Simulation summary

Crystal & Space group & Case & experiment & Theory & Calculated band gap [eV] \\
\hline
MoSe2 & - & sheet, +2.4% uniaxial strain in its plane, at right angles to a shortest lattice vector & - & PBE & 1.36 \\
ordered Mg0.25Zn0.75O & P3m1, No. 156 & uniaxially strained by -2% along [0001] & Mg0.25Zn0.75O (alloy, P63mc): band gap = 3.83 eV (film, optical absorption) & rSCAN & 1.67 \\
ordered W0.5Mo0.5S1.5Te0.5 & P3m1, No. 156 & under +1.5% shear between [1-100] and [0001] & - & PBE0@PBE & 1.56 \\
PbHgTe2 & R-3m, No. 166 & at 2 gigapascals & - & r2SCAN & 0.00 \\
MgSiNSb & P3m1 & -1% uniaxial strain along [0001] & - & HSE06 & 0.91 \\
BaNCSCl & P2_1/m, No. 11 & uniaxially strained by +3% along [010] & - & PBE & 4.12 \\
WReTe4 & - & atomically thin sheet & - & PBEsol & 0.00 \\
In2GaN2Sb & P3m1, No. 156 & - & - & PBEsol & 0.00 \\